Computed values

Q: What does r2SCAN give for Hf2MnIn (P4/mmm, No. 123)?
A: The single-crystal elastic constant C13 is 113.3 GPa, the single-crystal elastic constant C33 is 143.4 GPa, the single-crystal elastic constant C44 is 71.77 GPa, the Poisson's ratio νH in the Hill approximation is 0.306, the polycrystalline longitudinal elastic wave velocity vl is 4.235 km/s and the transverse sound velocity vt of the polycrystalline aggregate is 2.237 km/s.

Task: estimate the LDA result for FeNi4Zn2Sn (P4/mmm, No. 123) (remark: not the ground state).
Answer: single-crystal elastic constant C13 185.1 GPa, single-crystal elastic constant C33 197.0 GPa, single-crystal elastic constant C44 107.4 GPa, largest atomic spin magnetic moment 2.670 Bohr magnetons, MAE (positive for easy axis) 0.057 meV atom⁻¹ and uniaxial magnetocrystalline anisotropy constant Ku (positive for easy axis) 0.769 MJ/m³

Task: estimate the PBEsol result for TiPt2Al (P4/mmm, No. 123).
Answer: single-crystal elastic constant C13 185.1 GPa, single-crystal elastic constant C33 285.4 GPa, single-crystal elastic constant C44 116.2 GPa, Poisson's ratio νH in the Hill approximation 0.330, polycrystalline longitudinal elastic wave velocity vl 4.911 km/s and transverse sound velocity vt of the polycrystalline aggregate 2.473 km/s

Task: estimate the r2SCAN result for MgTi2C (R3m).
Answer: single-crystal elastic constant C13 29.79 GPa, single-crystal elastic constant C33 189.6 GPa, single-crystal elastic constant C44 12.06 GPa and Poisson's ratio νH in the Hill approximation 0.338

Q: What does PBEsol give for Ba3SrGe2O6 (P-3m1, No. 164)?
A: The single-crystal elastic constant C13 is 41.59 GPa, the single-crystal elastic constant C33 is 124.9 GPa, the single-crystal elastic constant C44 is 21.81 GPa, the Poisson's ratio νH in the Hill approximation is 0.409, the polycrystalline longitudinal elastic wave velocity vl is 3.904 km/s and the transverse sound velocity vt of the polycrystalline aggregate is 1.533 km/s.

Q: What does LDA give for TePCl (P3m1)?
A: The single-crystal elastic constant C13 is 21.81 GPa, the single-crystal elastic constant C33 is 46.42 GPa, the single-crystal elastic constant C44 is 19.00 GPa and the Poisson's ratio νH in the Hill approximation is 0.245.

Q: What does r2SCAN give for B5PAs2Sb2 (I-4m2, No. 119)?
A: The single-crystal elastic constant C13 is 64.75 GPa, the single-crystal elastic constant C33 is 261.0 GPa, the single-crystal elastic constant C44 is 134.1 GPa, the Poisson's ratio νH in the Hill approximation is 0.149, the empirical Vickers hardness estimate is 17.72 GPa and the polycrystalline longitudinal elastic wave velocity vl is 7.318 km/s.

Q: What does PBEsol give for CaGdSeS (P4mm, No. 99) (remark: not the ground state)?
A: The single-crystal elastic constant C13 is 15.51 GPa, the single-crystal elastic constant C33 is 176.7 GPa, the single-crystal elastic constant C44 is 31.34 GPa, the largest atomic spin magnetic moment is 6.822 Bohr magnetons, the Poisson's ratio νH in the Hill approximation is 0.229 and the polycrystalline longitudinal elastic wave velocity vl is 4.842 km/s.

Task: estimate the r2SCAN result for HfN (P63/mmc) (started as NiAs type).
Answer: single-crystal elastic constant C13 156.4 GPa, single-crystal elastic constant C33 569.2 GPa, single-crystal elastic constant C44 98.07 GPa, energy relative to the P63/mmc phase 337.3 meV atom⁻¹, Poisson's ratio νH in the Hill approximation 0.271 and polycrystalline longitudinal elastic wave velocity vl 5.779 km/s
When HfN (Fm-3m) is measured, the Poisson's ratio is 0.28 (sound velocity).

Q: What does PBEsol give for Cs2SnCl3Br (I4mm, No. 107)?
A: The single-crystal elastic constant C13 is 8.26 GPa, the single-crystal elastic constant C33 is 32.31 GPa, the single-crystal elastic constant C44 is 3.71 GPa, the Poisson's ratio νH in the Hill approximation is 0.327, the polycrystalline longitudinal elastic wave velocity vl is 2.752 km/s and the transverse sound velocity vt of the polycrystalline aggregate is 1.397 km/s.

Task: estimate the PBEsol result for UNiP2 (P4/nmm, No. 129).
Answer: single-crystal elastic constant C13 123.7 GPa, single-crystal elastic constant C33 198.0 GPa, single-crystal elastic constant C44 82.94 GPa, largest atomic spin magnetic moment 1.071 Bohr magnetons, Poisson's ratio νH in the Hill approximation 0.301 and polycrystalline longitudinal elastic wave velocity vl 5.108 km/s

Q: What does HSE06 give for LiZn2AlSe4 (I-4, No. 82)?
A: The single-crystal elastic constant C13 is 40.86 GPa, the single-crystal elastic constant C33 is 74.13 GPa, the single-crystal elastic constant C44 is 32.33 GPa, the Poisson's ratio νH in the Hill approximation is 0.294, the polycrystalline longitudinal elastic wave velocity vl is 4.423 km/s and the transverse sound velocity vt of the polycrystalline aggregate is 2.388 km/s.

Q: What does HSE12s give for FePtAl2 (P4/mmm)?
A: The single-crystal elastic constant C13 is 125.1 GPa, the single-crystal elastic constant C33 is 393.8 GPa, the single-crystal elastic constant C44 is 128.8 GPa, the Poisson's ratio νH in the Hill approximation is 0.285, the polycrystalline longitudinal elastic wave velocity vl is 5.834 km/s and the transverse sound velocity vt of the polycrystalline aggregate is 3.198 km/s.

Task: estimate the PBEsol result for VCrPt6 (P4/mmm, No. 123).
Answer: single-crystal elastic constant C13 207.9 GPa, single-crystal elastic constant C33 391.8 GPa, single-crystal elastic constant C44 147.5 GPa, largest atomic spin magnetic moment 2.994 Bohr magnetons, Poisson's ratio νH in the Hill approximation 0.304 and polycrystalline longitudinal elastic wave velocity vl 4.854 km/s

Q: What does r2SCAN give for Mg5FeNi2O8 (P4/mmm, No. 123) (remark: not the ground state)?
A: The single-crystal elastic constant C13 is 111.2 GPa, the single-crystal elastic constant C33 is 339.0 GPa, the single-crystal elastic constant C44 is 107.5 GPa, the largest atomic spin magnetic moment is 3.644 Bohr magnetons, the Poisson's ratio νH in the Hill approximation is 0.254 and the polycrystalline longitudinal elastic wave velocity vl is 8.306 km/s.

Q: What does r2SCAN give for Li2CsAsI6 (R-3, No. 148)?
A: The single-crystal elastic constant C13 is 4.32 GPa, the single-crystal elastic constant C33 is 14.37 GPa, the single-crystal elastic constant C44 is 3.31 GPa, the Poisson's ratio νH in the Hill approximation is 0.270, the polycrystalline longitudinal elastic wave velocity vl is 2.165 km/s and the transverse sound velocity vt of the polycrystalline aggregate is 1.216 km/s.